With vdW-DF-cx, we obtain for the Pt-Co-Ni-Al compound Pt2CoNi2Al3 (space group No. 160) a DOS within ~0.4 eV of EF of 0.873 states/eV per atom, a spin polarization around the Fermi energy of -41.68 % and a maximum local spin moment of 1.271 μB.
Calculations on the Fe-Pt-Au-Cu compound FePtAuCu (space group No. 119) with DFT (r2SCAN) yield an E_form of -0.13 eV/atom.
With DFT (PBEsol), we obtain for the Ti-V-Mo-Fe compound Ti3V3MoFe (space group No. 148) (SL with (m, n) = (2, 2)) an average volume per atom of 14.0 Å^3/atom.
Calculations on the Ti-Nb-Mo compound TiNb2Mo3 (space group No. 65) with PET-OMat-S (machine-learned potential) yield an average volume per atom of 16.6 Å^3/atom.
With PET-OMat-S (machine-learned potential), we obtain for ordered Mg2.5Cd2.5Y (space group No. 47) (SL with (m, n) = (1, 1)) an E_form of -0.18 eV/atom.
With r2SCAN-L, we obtain for body-centered cubic Au an average volume per atom of 18.1 Å^3/atom. Experimentally, Au (Fm-3m) has a volume of 16.88 Å³/atom (293 K, diffraction).
With SevenNet-0 (machine-learned potential), we obtain for Os2MnCoSn8 (space group P422) (1 + 1 superlattice) an E_form of -0.03 eV/atom.
Calculations on ordered Mo0.5W0.5FePt2 (space group No. 123) (SL with (m, n) = (2, 2)) with DFT (r2SCAN) yield a DOS within ~0.4 eV of EF of 0.569 states/eV per atom, a spin polarization around the Fermi energy of -22.30 %, a maximum local spin moment of 3.299 μB and a M_orb for the most magnetic atomic species of 0.058 μB.
With hybrid DFT (HSE06), we obtain for Co2LaBC (space group No. 107) (remark: doubtful: it includes the strain energy of another functional's geometry) an E_form of -0.10 eV/atom.
Calculations on Bi2O3 (space group P-3m1) with DFT (PBEsol) yield a B0 of 126 GPa. Experimentally, Bi2O3 (alpha, monoclinic, P21/c) has a bulk modulus of 85.4 GPa (powder, 300 K, high-pressure synchrotron XRD).
Calculations on the Cr-Ir compound CrIr3 (space group No. 221) with hybrid DFT (HSE06) yield a magnetic moment per atom of 0.38 μB per atom.
With DFT (r2SCAN), we obtain for cubic CaSiO3 perovskite (space group No. 221) an effective mass of electrons of 0.39 m_0.